| Formula | Symmetry | Case | expt. | Method | Remark | Result |
|---|---|---|---|---|---|---|
| titanium manganese boride TiMn2B6 | R-3m | - | - | SevenNet-l3i5 (machine-learned potential) | - | ΔH_f -0.58 eV atom⁻¹ |
| cubic K2MnF6 | - | - | - | DFT (PBEsol) | - | net magnetic moment μ 0.33 μB/atom |
| ZrTi3Si4 | Pm | +2.4% biaxial strain in the (100) plane | - | PET-MAD-S 1.6 (machine-learned potential) | - | cell volume per atom 16.2 Å^3/atom |
| BeSO4 | I-4 | ε_[110] = -3%, uniaxial | - | PBE+D3(BJ) | - | ΔE vs. the undeformed cell 2.124 meV/atom; uniaxial stress (+ tensile, − compressive) -1.667 GPa |
| zirconium titanium oxide ZrTi3O8 | Cm | biaxially strained by +1.5% in the (010) plane | - | DFT (PBEsol) | - | ΔE vs. the undeformed cell 4.235 meV/atom; mean biaxial stress (tension positive) 3.872 GPa |
| cristobalite-type BPO4 | - | ε_[100] = -0.5%, uniaxial | - | r2SCAN+D4 | doubtful | hole effective mass m_h* harmonically averaged over directions 3.655 m_0 |
| CuZnH3 | Pm-3m | - | - | DFT (PBE) | - | DOS(E_F) 0.223 states/eV per atom |
| SnSi3C4 | P3m1 | +3% biaxial strain in the (0001) plane, other dimensions held | - | GW (G0W0@PBE) | - | theoretical min. direct gap 3.476 eV |
| lanthanum ruthenium aluminum oxide La2RuAlO6 | I4/m | - | - | HSE03 | - | net magnetic moment μ 0.10 μB/atom |
| Zn4S3Se | P3m1 | - | - | PBE+D3(BJ) | - | cell volume per atom 20.1 Å^3/atom |
| zinc chromium oxide ZnCr2O4 | I4_1/amd | - | - | PET-OMat-S (machine-learned potential) | doubtful | min. optical phonon freq. at Γ (imag. as negative) 177.0 cm-1 |
| InB3N4 | P-6m2 | - | - | rev-vdW-DF2 | - | density 3.487 g cm⁻³; average nearest-neighbor distance ⟨d_NN⟩ 1.702 Å; cell parameter a 2.947 Å; c-axis lattice parameter 12.87 Å; average nearest-neighbor distance at the 3-coordinate In site 1.702 Å |
| CdI2-type HfSe2 | - | biaxially strained by +0.5% in the (0001) plane | - | r2SCAN+rVV10 | - | cell volume per atom 25.4 Å^3/atom |
| trigonal Li2ZrF6 | - | biaxially strained by +1% in the (0001) plane | - | DFT (PBEsol) | - | ΔE vs. the undeformed cell 0.618 meV/atom; mean biaxial stress (tension positive) 0.906 GPa |
| GeSi3 | P-4m2 | - | - | r2SCAN meta-GGA | - | cell volume per atom 20.7 Å^3/atom |
| intermetallic Li2MgHg | Fm-3m | - | - | MS2 | - | DOS within ~0.2 eV of E_F 0.324 states/eV per atom; Fermi velocity averaged over the Fermi surface 10.15 10⁵ m/s |
| potassium lithium tantalum oxide KLiTa2O6 | Pmm2 | - | - | PBE0@PBE | - | theoretical electronic band gap 4.66 eV |
| rock-salt InAs | Fm-3m | - | InAs (F-43m): volume 27.79 Å³/atom (diffraction) | PET-OMat-S (machine-learned potential) | - | cell volume per atom 23.8 Å^3/atom |
| CdSnSbBi | Pmm2 | - | - | DFT-LDA | doubtful: it relaxed to a cell whose proportions differ from the given one's by over 8% | cell volume per atom 27.3 Å^3/atom |
| Ge2Ga2O5 | P-3m1 | - | - | rev-vdW-DF2 | - | effective mass of electrons 0.97 m_0 |
| gold iodide AuI | P4_2/ncm | - | - | PBE+D3 | - | hole effective mass m_h* harmonically averaged over directions 0.530 m_0 |
| Cd5Al3 | Amm2 | -0.5% biaxial strain in the (001) plane | - | DFT (PBEsol) | - | cell volume per atom 19.9 Å^3/atom |
| AlBN2 | P3m1 | biaxially strained by +2% in the (0001) plane | - | DFT (PBEsol) | - | cell volume per atom 8.5 Å^3/atom |
| AlB3N2P2 | P-6m2 | - | - | HSE03 | - | theoretical min. direct gap 0.958 eV |
| scandium yttrium aluminum nitride ScY2AlN4 | P4mm | - | - | MACE-MPA-0 (machine-learned potential) | - | min. optical phonon freq. at Γ (imag. as negative) -338.4 cm-1 |
| ScInN2 | C2/m | - | - | DFT (PBE) | doubtful | hole effective mass m_h* harmonically averaged over directions 0.617 m_0 |
| V2STe2 | P-6m2 | no spin | - | WC | - | DOS within ~0.4 eV of E_F 1.034 states/eV per atom |
| thortveitite-type In2Si2O7 | - | biaxially strained by +2.25% in the (100) plane | - | PBE+D3(BJ) | - | effective mass of electrons 0.33 m_0 |
| MgCdPI | P3m1 | (0001) in-plane biaxial strain of +1%, no out-of-plane cell relaxation | - | r2SCAN+D3(BJ) | - | theoretical electronic band gap 0.82 eV |
| molybdenum vanadium carbide MoVC | P3m1 | - | - | PET-OMat-S (machine-learned potential) | - | ΔH_f -0.35 eV atom⁻¹ |
| gold chromium sulfide AuCrS2 | R-3m | - | AuCrS2 (R3m): volume 18.78 Å³/atom (diffraction) | DFT (PBEsol) | not the ground state | cell volume per atom 16.4 Å^3/atom |
| β-Sn | - | - | - | PBE+SOC | - | DOS within ~0.2 eV of E_F 0.496 states/eV per atom; Fermi velocity averaged over the Fermi surface 12.10 10⁵ m/s |